| Formula | Space group | Method | Calculated bandgap [eV] | measured |
|---|---|---|---|---|
| KCuThS3 | Cmcm | HSE06 | 3.0 | optical gap 2.95 eV (at an unstated temperature, by optical spectroscopy) |
| NaLiAc2O2Te2 | P4/nmm | HSE06 | 3.0 | - |
| KBa7Fe3GeS16 | Pm | HSE06 | 0.0 | - |
| Lu2SeS2 | P3_121 | HSE06 | 3.1 | - |
| SeO2 (selenium dioxide) | P2_1 | G0W0 with spin-orbit coupling | 5.0 | - |
| Hf5MoN6 | C2/m | r2SCAN | 0.0 | - |
| Be3Se2S | Imm2 | DD-r2SCANH with spin-orbit coupling | 4.0 | - |
| Y2PtSb2 | R3m | r2SCAN | 0.0 | - |